DFT results

According to GGA-PBEsol, Fe [Fm-3m] (remark: doubtful) has a calculated band gap of 0.00 eV. Experimentally, Fe (Im-3m) has a band gap of 0 eV (a metal, no gap).
According to HSE, CaMn2NP [No. 63] has a calculated band gap of 0.00 eV.
According to HSE, the Au5Ag2(001) surface [No. 15] (7.5 Å thick) has a calculated band gap of 0.00 eV.
According to r²SCAN, the HfZrCS(11-20) surface [No. 160] (8.4 Å thick) has a calculated band gap of 0.00 eV.